[PBEsol] CaPdGa2Sn (space group I4mm, no. 107): calculated band gap = 0.0 eV
[PBEsol] SrO2 (space group Cmcm, no. 63): volume = 17 Å³ per atom; vs measured: SrO2 (I4/mmm): volume 13.76 Å³/atom (diffraction)
[r²SCAN] PbNb2GaSb2 (space group P-4m2, no. 115), in the unit cell of GeNb2GaSb2: lowest optical phonon at the zone centre (negative if imaginary) = 88.37 cm⁻¹
[HSE12s] AuBiF4 (space group I41/amd): lowest optical phonon at the zone centre (negative if imaginary) = -83.49 cm⁻¹
[LDA] Ca2ZnWO6 (space group I4/m, no. 87) (remark: doubtful): electron effective mass = 2.23 electron masses
[AM05] LiCuInAlTe4 (space group I-4, no. 82) (remark: doubtful: it includes the strain energy of another functional's geometry): formation energy = -0.4 eV per atom
[SCAN] Si3CSn2 (space group Imm2, no. 44), (100) biaxial strain, ε = -1.5%: calculated band gap = 0.0 eV
[WC] Zr3ScIn2Al2 (space group I4mm, no. 107) (remark: doubtful: it includes the strain energy of another functional's geometry): energy of mixing from Zr2InAl and Sc2InAl in the P4/mmm structure = 8.483 meV/atom
[r2SCAN+rVV10] MgCd4Se2Te3 (space group R3m, no. 160): electron effective mass = 0.12 electron masses
[SevenNet-l3i5 (machine-learned potential)] CuCdHgAs2O8 (space group P1, no. 1): shear modulus (Hill average) = 17.75 GPa, Young's modulus (Hill average) = 47.59 GPa, highest zone-centre vibration of the computed cell = 802.1 cm⁻¹, Poisson's ratio (Hill average) = 0.341, longitudinal speed of sound in a polycrystal = 3.611 km/s, transverse speed of sound in a polycrystal = 1.775 km/s
[PBEsol] Sc3HfSn2N2 (space group P3m1, no. 156): formation energy = -1.4 eV per atom
[r²SCAN] Sc5Nb2O12 (space group C2/m, no. 12) (remark: without LO-TO splitting): highest zone-center phonon = 786 cm⁻¹